formula	space group	case	observed	functional	remark	heat of formation [eV/atom]
HfSnS3Se	Cm	free-standing 2D crystal, thickness 1 layer	-	LDA	-	-0.94
Sc3InN4	C2/m	-	-	r2SCAN	doubtful: it includes the strain energy of another functional's geometry	-1.62
4H-PbI2	P63mc	-	PbI2 (P-3m1): formation enthalpy = -175.5 kJ/mol (standard enthalpy quoted from a thermochemical table)	PBE+D3(BJ)	-	-0.94
Nb3SnSe6S2	-	free-standing 2D crystal	-	PET-OMat-S (machine-learned potential)	-	-0.67